First-principles data

NaGe5 (P-42_1m, no. 113), ε_[110] = -2%, uniaxial
functional: GGA-PBEsol
remark: doubtful
energy difference ΔE with respect to the unstrained lattice: 3.691 meV per atom

InSbSeTe2, two-dimensional (2D) nanosheet, at the lattice parameters of BiSbSeTe2
functional: optB88-vdW
remark: doubtful
ionisation energy: 5.67 eV

NaYbS2 (R-3m, no. 166)
functional: r²SCAN
V/N: 21.6 Å³ per atom
lab value: volume = 21.68 Å³/atom (293 K, diffraction)

ScZnAlO4 (R3m)
functional: vdW-DF-cx
m_e*: 0.41 m0